| formula | symmetry | case | functional | remark | result | observed |
|---|---|---|---|---|---|---|
| PbSiC2 | Pmm2, no. 25 | - | DFT (LDA) | - | density of states within about 0.2 eV of the Fermi level 0.307 states/eV per atom; mean Fermi velocity 7.876 10⁵ m/s | - |
| PdNiGe2 | Pmn2_1, no. 31 | +1.5% (001) biaxial strain | DFT-PBEsol | - | density of states within about 0.2 eV of the Fermi level 0.295 states/eV per atom; energy relative to the unstrained cell 3.597 meV/atom; mean in-plane stress, positive in tension 2.689 GPa | - |
| NaBiTe2 | P4/mmm, no. 123 | - | DFT (r2SCAN) | - | density of states within about 0.2 eV of the Fermi level 0.158 states/eV per atom | - |
| NbSSe | P-3m1, no. 164 | - | LDA (VWN) | - | density of states within about 0.2 eV of the Fermi level 0.892 states/eV per atom | - |
| B1 HfN | - | - | MS2 | - | density of states within about 0.2 eV of the Fermi level 0.306 states/eV per atom; mean Fermi velocity 10.87 10⁵ m/s | - |
| Pt3Zn3Ge2 | Pm, no. 6 | -2.4% (001) biaxial strain | DFT-PBE | - | density of states within about 0.2 eV of the Fermi level 0.307 states/eV per atom | - |
| Ti2NbCN2 | I4mm, no. 107 | keeping the Hf2NbCN2 lattice | DFT-PBE | - | density of states within about 0.2 eV of the Fermi level 0.385 states/eV per atom | - |
| ZrSiSe4 | P-4m2, no. 115 | at 1 GPa | DFT-PBEsol | - | density of states within about 0.2 eV of the Fermi level 0.182 states/eV per atom | - |
| TiNiCu | I4mm, no. 107 | [110] axis strained uniaxially by +2% | DFT (LDA) | - | density of states within about 0.2 eV of the Fermi level 0.479 states/eV per atom; mean Fermi velocity 3.529 10⁵ m/s; energy relative to the unstrained cell 4.366 meV/atom; uniaxial stress, positive in tension 5.877 GPa | - |
| C15 CaIr2 | Fd-3m | - | DFT-PBEsol | - | density of states within about 0.2 eV of the Fermi level 0.956 states/eV per atom | - |
| Pb2NiSe2Te | P3m1, no. 156 | - | DFT-PBE | - | density of states within about 0.2 eV of the Fermi level 0.528 states/eV per atom | - |
| NiCuAl3 | P3m1, no. 156 | - | rSCAN | - | density of states within about 0.2 eV of the Fermi level 0.188 states/eV per atom | - |
| Cr2FeRuN | P4/mmm | +2% biaxial strain in the (110) plane, other dimensions held | optB88-vdW | - | density of states within about 0.2 eV of the Fermi level 1.280 states/eV per atom | - |
| CuInO2 | P4mm, no. 99 | at 16 GPa | PBE+D3(BJ) | - | density of states within about 0.2 eV of the Fermi level 0.253 states/eV per atom; mean Fermi velocity 6.291 10⁵ m/s | - |
| BaAlSi | P-6m2, no. 187 | -1.5% (0001) biaxial strain | DFT-PBEsol | - | density of states within about 0.2 eV of the Fermi level 0.575 states/eV per atom; mean Fermi velocity 4.248 10⁵ m/s; energy relative to the unstrained cell 5.792 meV/atom; mean in-plane stress, positive in tension -2.298 GPa | - |
| B2 TiAu | Pm-3m | - | DFT (r2SCAN) | - | density of states within about 0.2 eV of the Fermi level 0.804 states/eV per atom; mean Fermi velocity 3.748 10⁵ m/s; spin polarisation near the Fermi level 23.64 %; largest spin moment on one atom 0.951 μB | TiAu (orthorhombic Pmma): ordered moment 0.15 μB (for Ti, neutron diffraction) |
| VMoAs2 | P3m1, no. 156 | - | DFT-PBE | - | density of states within about 0.2 eV of the Fermi level 0.662 states/eV per atom | - |
| ZrNb2CN2 | P3m1, no. 156 | - | AM05 | - | density of states within about 0.2 eV of the Fermi level 0.438 states/eV per atom | - |
| β-WP2 | - | sheared by +3.38% between the [100] and [010] axes | BLYP | - | density of states within about 0.2 eV of the Fermi level 0.177 states/eV per atom | - |
| CuInTe2 | C2/m, no. 12 | - | DFT-PBE | - | density of states within about 0.2 eV of the Fermi level 0.659 states/eV per atom; mean Fermi velocity 5.727 10⁵ m/s | - |
| CuIn | Pm-3m | - | revTPSS | - | density of states within about 0.2 eV of the Fermi level 0.405 states/eV per atom; mean Fermi velocity 10.55 10⁵ m/s | - |
| Pb2ZrNbO6 | P4/mmm, no. 123 | [001] axis strained uniaxially by +3% | TPSS | - | density of states within about 0.2 eV of the Fermi level 0.350 states/eV per atom; energy relative to the unstrained cell 9.549 meV/atom; uniaxial stress, positive in tension 7.149 GPa | - |
| WReS4 | P-6m2, no. 187 | keeping the WReSe4 lattice | DFT (LDA) | - | density of states within about 0.2 eV of the Fermi level 0.453 states/eV per atom | - |
| AuAg2Sn | P-6m2, no. 187 | - | DFT (r2SCAN) | doubtful | density of states within about 0.2 eV of the Fermi level 0.315 states/eV per atom; mean Fermi velocity 10.76 10⁵ m/s | - |
| hcp Re | P6_3/mmc, no. 194 | - | DFT-PBE | - | density of states within about 0.2 eV of the Fermi level 0.872 states/eV per atom; mean Fermi velocity 5.343 10⁵ m/s | - |
| TmNiSb | F-43m | - | DFT-PBEsol | - | density of states within about 0.2 eV of the Fermi level 3.175 states/eV per atom; mean Fermi velocity 0.616 10⁵ m/s; spin polarisation near the Fermi level -89.19 %; largest spin moment on one atom 1.494 μB | - |
| LaNi4Cu | P-6m2 | +1% uniaxial strain along [0001] | DFT (LDA) | - | density of states within about 0.2 eV of the Fermi level 1.003 states/eV per atom; largest spin moment on one atom 0.000 μB | - |
| Fe3GaN | Pm-3m | - | WC | - | density of states within about 0.2 eV of the Fermi level 1.138 states/eV per atom; spin polarisation near the Fermi level -12.03 %; largest spin moment on one atom 1.431 μB | - |
| PtCuAl | P3m1, no. 156 | - | r²SCAN+rVV10 | - | density of states within about 0.2 eV of the Fermi level 0.424 states/eV per atom; mean Fermi velocity 7.303 10⁵ m/s | - |
| TaGe | P6_3/mmc, no. 194 | - | DFT (LDA) | - | density of states within about 0.2 eV of the Fermi level 0.806 states/eV per atom; mean Fermi velocity 4.262 10⁵ m/s | - |
| ZrTi3Si4 | Pm, no. 6 | - | DFT-PBE | - | density of states within about 0.2 eV of the Fermi level 0.316 states/eV per atom | - |
| HfTiSi4 | F222, no. 22 | at 2.5 GPa | DFT-PBEsol | - | density of states within about 0.2 eV of the Fermi level 0.348 states/eV per atom | - |